SrNiAgZn in R3m by r²SCAN => cell volume per atom 21.6 Å3/atom
Cd2GeTe4 in I-4 by LDA => cell volume per atom 31.0 Å3/atom
Te2AsPSe in C2/m by LDA => cell volume per atom 24.5 Å3/atom
tetragonal BaO2 in I4/mmm by AM05 => cell volume per atom 16.6 Å3/atom [measured: volume 16.33 Å³/atom (diffraction)]
CdY4Zn2Al in R-3m by r²SCAN => cell volume per atom 23.8 Å3/atom
ScGaAl2N4 in Pm by GGA-PBEsol => cell volume per atom 11.5 Å3/atom
Ta3Tl in P4/mmm, at 3 GPa by GGA-PBEsol => cell volume per atom 18.3 Å3/atom
MnCoSi4 in P4/mmm by HSE => cell volume per atom 12.5 Å3/atom
MgIn2ZrN4 in I-42m by HSE12 => cell volume per atom 14.7 Å3/atom
GeSi10C in P3m1, (0001) plane strained biaxially by -2% by LAK => cell volume per atom 18.4 Å3/atom
tin(IV) oxide in Ibam by rigid-ion Morse (force field) => cell volume per atom 17.4 Å3/atom [measured: SnO2 (P42/mnm): volume 11.91 Å³/atom (diffraction)]
MoSSe in Cm by GFN1-xTB (tight binding) (remark: doubtful: it relaxed to a cell whose proportions differ from the given one's by over 8%) => cell volume per atom 18.8 Å3/atom
In3AlP4 in R3m by optB88-vdW => cell volume per atom 25.1 Å3/atom
TiNbPd4 in Cmmm by HSE => cell volume per atom 15.5 Å3/atom
Rb2TiBr2Cl4 in I4/mmm by PET-OMAD-S (machine-learned potential) => cell volume per atom 28.5 Å3/atom
YSeI in Pmmn, (001) plane strained biaxially by -2% by sX-LDA => cell volume per atom 33.6 Å3/atom